Calculated properties

[r²SCAN+D3(BJ)] fcc argon, pressurized to 6 GPa (remark: doubtful): cell length a = 4.593 Å, average distance from each atom to its closest neighbor = 3.247 Å, shortest Ar–neighbor distance in the first coordination shell = 3.247 Å, longest Ar bond length in the first coordination shell = 3.247 Å, volume change = -34.77 % [observed: Ar (fcc, Fm-3m) at ambient pressure: a = 5.31 Å (lower-temperature entry of two)]
[HSE06] Pb₃SSe₂ in C2/c: cell length a = 7.470 Å, unit cell dimension b = 12.96 Å, c = 7.474 Å, D_calc = 7.904 g/cm³, average distance from each atom to its closest neighbor = 3.013 Å, angle between the a and c axes of the conventional cell = 109.5 °
[r2SCAN] AuMgP in P6₃/mmc: cell length a = 4.167 Å, c = 7.252 Å, D_calc = 7.682 g/cm³, average distance from each atom to its closest neighbor = 2.608 Å, shortest Au–neighbor distance in the first coordination shell = 2.406 Å, longest Au bond length in the first coordination shell = 2.406 Å
[r2SCAN] Ge₂HgNi₈Zn₅ in Cmmm, (001) biaxial strain, ε = +2.4%: cell length a = 6.601 Å, unit cell dimension b = 11.15 Å, c = 5.401 Å, D_calc = 9.542 g/cm³, average distance from each atom to its closest neighbor = 2.496 Å, shortest Ni–neighbor distance in the first coordination shell = 2.464 Å
[r2SCAN] Ti3MoAl2 in Cmmm: cell length a = 4.528 Å, unit cell dimension b = 13.58 Å, c = 6.239 Å, D_calc = 5.082 g/cm³, average distance from each atom to its closest neighbor = 2.711 Å, shortest Mo–neighbor distance in the first coordination shell = 2.688 Å
[r2SCAN] CoCu₈Ti₇ in Pmm2, ε_[001] = +3%, uniaxial: cell length a = 3.058 Å, unit cell dimension b = 12.07 Å, c = 5.995 Å, D_calc = 6.771 g/cm³, average distance from each atom to its closest neighbor = 2.527 Å, shortest Co–neighbor distance in the first coordination shell = 2.434 Å
[r2SCAN] InSc₅Te₄ in I4/m, pressurized to 0.5 GPa: cell length a = 9.310 Å, c = 5.869 Å, D_calc = 5.548 g/cm³, average distance from each atom to its closest neighbor = 2.890 Å, mean distance d_avg of the 6 nearest atoms from the In site = 2.873 Å
[r²SCAN+rVV10] Ta2VSnSe8 in P3m1: cell length a = 3.575 Å, c = 25.09 Å, D_calc = 6.957 g/cm³, average distance from each atom to its closest neighbor = 2.600 Å, shortest Sn–neighbor distance in the first coordination shell = 2.646 Å, longest Sn bond length in the first coordination shell = 2.651 Å
[PBEsol] GaRuU in P6̄2m: cell length a = 6.685 Å, c = 4.063 Å, D_calc = 12.95 g/cm³, average distance from each atom to its closest neighbor = 2.669 Å, shortest Ga–neighbor distance in the first coordination shell = 2.574 Å, longest Ga bond length in the first coordination shell = 3.190 Å [observed: a = 7.076 Å (Fe2P type)]
[HSE06] Ga4B3As7 in R3m, -1% biaxial strain in the (0001) plane: cell length a = 3.700 Å, c = 65.33 Å, D_calc = 5.375 g/cm³, average distance from each atom to its closest neighbor = 2.203 Å, shortest As–neighbor distance in the first coordination shell = 2.067 Å, longest As bond length in the first coordination shell = 2.446 Å
[r2SCAN] As₃Mo₂ in C2/m, (001) biaxial strain, ε = +0.8%: cell length a = 13.52 Å, unit cell dimension b = 3.300 Å, c = 9.675 Å, D_calc = 7.843 g/cm³, average distance from each atom to its closest neighbor = 2.514 Å, shortest Mo–neighbor distance in the first coordination shell = 2.523 Å [observed: As3Mo2 (C2/m): b = 3.235, c = 9.643 Å (quoted from ICSD 43184, on the paper's own axes)]
[r2SCAN] Sn₂Y in Cmcm, (001) biaxial strain, ε = +1.2%: cell length a = 4.458 Å, unit cell dimension b = 16.80 Å, c = 4.290 Å, D_calc = 6.745 g/cm³, average distance from each atom to its closest neighbor = 3.072 Å, shortest Y–neighbor distance in the first coordination shell = 3.167 Å [observed: Sn2Y (Cmcm): a = 4.398, b = 16.32, c = 4.304 Å (on the paper's own axes)]
[HSE06] Mg₄S₅Zn in R3m: cell length a = 3.964 Å, c = 48.65 Å, D_calc = 2.430 g/cm³, average distance from each atom to its closest neighbor = 2.416 Å, shortest S–neighbor distance in the first coordination shell = 2.349 Å, longest S bond length in the first coordination shell = 2.452 Å
[PBEsol] SSeSn₂Te₂ in C2, C2 chemical order, 100% hetero-pairs: cell length a = 12.88 Å, unit cell dimension b = 6.273 Å, c = 4.871 Å, D_calc = 5.398 g/cm³, average distance from each atom to its closest neighbor = 2.603 Å
[PBEsol] YMn3Ga9 in C2/m, +3% uniaxial strain along [001]: cell length a = 5.072 Å, unit cell dimension b = 12.32 Å, c = 6.820 Å, D_calc = 7.419 g/cm³, average distance from each atom to its closest neighbor = 2.562 Å, shortest Mn–neighbor distance in the first coordination shell = 2.482 Å
[r2SCAN] Cu₂GeHgSe₂Te₂ in Amm2, ε_[100] = +3.6%, uniaxial: cell length a = 8.809 Å, unit cell dimension b = 8.512 Å, c = 11.19 Å, D_calc = 6.438 g/cm³, average distance from each atom to its closest neighbor = 2.521 Å, shortest Cu–neighbor distance in the first coordination shell = 2.421 Å